Al₅AgIrY (C2/m), +1% uniaxial strain along [010] | DFT (PBEsol) | V/N 18.0 Å3/atom
barium difluoride (P4/nmm), -0.5% uniaxial strain along [110] | DFT (r2SCAN) | theoretical band gap 7.03 eV; vs experiment: unstrained BaF2 (Fm-3m): band gap 10.5 eV
Ti2Cu2WRu3 (P4mm) | SevenNet-0 (machine-learned potential) | elastic modulus C44 59.42 GPa | VRH Poisson's ratio 0.413 | aggregate compressional wave velocity V_P 5.072 km s⁻¹ | transverse elastic wave velocity in the polycrystal 1.954 km s⁻¹ | θ_D from elastic constants 271.4 K
ordered Ta₀.₇₅Nb₀.₂₅C (Fmm2) | hybrid DFT (HSE06) | V/N 11.4 Å3/atom
CuSn2 (Fm-3m), on the lattice of IrSn2 | DFT (r2SCAN) | average distance from each atom to its closest neighbor 2.756 Å | mean distance between the copper site and the 8 closest atoms 2.756 Å
Hg₂MgSSe₂ (Cmc2₁) | DFT (PBEsol) | ΔH_f -0.55 eV per atom
CoZrO3 (R-3) | rigid-ion Morse (force field) | elastic modulus C44 40.77 GPa | VRH Poisson's ratio 0.331 | aggregate compressional wave velocity V_P 6.273 km s⁻¹ | transverse elastic wave velocity in the polycrystal 3.155 km s⁻¹ | θ_D from elastic constants 460.1 K
Pd₁₂Mn₃Nb (P4/mmm) | DFT (r2SCAN) | V/N 15.0 Å3/atom
tetragonal rutile tin(IV) oxide | MACE-MPA-0 (machine-learned potential) | V/N 12.5 Å3/atom; vs experiment: volume 11.92 Å³/atom (diffraction)
WMoZrO₈ (Cm), +0.75% uniaxial strain along [010] | GW (G₀W₀@HSE06) | theoretical minimum direct band gap 5.061 eV
gallium monoselenide (F-43m) | DFT (r2SCAN) | V/N 28.4 Å3/atom; vs experiment: GaSe (P63/mmc): volume 24.24 Å³/atom (diffraction)
C₅H₄N₂O₃Se₂ (P-1) | rVV10 | CBM effective mass 3.03 m₀
Br₃F (Cmc2₁), at 4 GPa | HSE06+D3 | theoretical band gap 2.47 eV
MoNb₂O₈ (Cmm2), +2% biaxial strain in the (001) plane | MGGAC | CBM effective mass 2.46 m₀
TaFeTe2 (P3m1), spins 120° spiral | rVV10 | electronic density of states near the Fermi level (within about 0.4 eV) 0.664 states/eV per atom | highest spin magnetic moment among all atomic sites 0.859 μ_B | relative energy ΔE (FM start = 0) -3.684 meV per Fe atom
SnPd₃ (Fm-3m) | DFT (PBEsol) | ΔH_f -0.48 eV per atom
PuGe2 (P6/mmm) | MACE-MPA-0 (machine-learned potential) (remark: not the ground state) | ΔH_f -0.41 eV per atom
Pd₂HfCd (Fm-3m) | DFT (LDA) | elastic modulus C44 78.38 GPa | VRH Poisson's ratio 0.394 | aggregate compressional wave velocity V_P 4.247 km s⁻¹ | transverse elastic wave velocity in the polycrystal 1.773 km s⁻¹ | θ_D from elastic constants 234.8 K
ZnSiO3 (Amm2) | G0W0+BSE | binding energy of the lowest zero-momentum exciton 0.834 eV | refractive index at 589 nm including excitonic effects 1.635; vs experiment: ZnSiO3 (amorphous): refractive index 1.65 (at 589 nm)
CoFe₃Y₂Ge₄ (C222) | MACE-MPA-0 (machine-learned potential) | ΔH_f -0.50 eV per atom
C2H6Zn (P21/c), at 8 GPa | r²SCAN+D4 | theoretical minimum direct band gap 4.922 eV
Ir6LiAl5 (Cmmm), +1% uniaxial strain along [001] | DFT (r2SCAN) | lattice constant a 4.193 Å | length of lattice vector b 12.57 Å | c lattice constant 6.027 Å | crystallographic density D_x 13.54 g/cm3 | average distance from each atom to its closest neighbor 2.563 Å | minimum first-shell coordination distance d_min of Li 2.587 Å
TaGeW₂Si₂ (Amm2), at 10 GPa | HSEsol | V/N 14.1 Å3/atom
Ge₅SSe₂Te₂ (R-3m), at 3 GPa | DFT (r2SCAN) | volumetric change -4.502 %
C14H12Ag2F6N4O4 (P-1) | r²SCAN+rVV10 | V/N 10.1 Å3/atom; vs experiment: volume 10.90 Å³/atom (293 K, diffraction)
Fe₂LaSi₂N (Cmmm) | hybrid DFT (HSE06) (remark: not the ground state) | highest spin magnetic moment among all atomic sites 2.560 μ_B
ScMnPt2 (P4/mmm) | DFT (PBEsol) (remark: doubtful) | MAE per atom (> 0 for easy axis) 0.437 meV/atom | MAE per unit volume (positive for easy-axis anisotropy) 4.563 MJ/m³
C₆H₁₄Cl₂N₂O₂Zn (P-1), at 3 GPa | rVV10 | V/N 9.0 Å3/atom; vs experiment: C6H14Cl2N2O2Zn (P-1) at ambient pressure: volume 11.14 Å³/atom (150 K, diffraction)
Ti₂Sc₂PSb (I4mm) | DFT (r2SCAN) | V/N 18.8 Å3/atom
Ga₂Ag₃Ti₅ (P3m1) | rev-vdW-DF2 | total magnetic moment per atom 0.07 μ_B/atom
HfZr3Se6Te2 (P3m1) | r²SCAN-L | theoretical band gap 0.00 eV
C₆H₁₀Cl₄N₄Pd (P-1), at 1.5 GPa | HSE06+D3 | lattice constant a 6.764 Å | length of lattice vector b 6.988 Å | c lattice constant 7.030 Å | crystallographic density D_x 2.211 g/cm3 | average distance from each atom to its closest neighbor 1.269 Å | mean distance between the palladium site and the 4 closest atoms 2.294 Å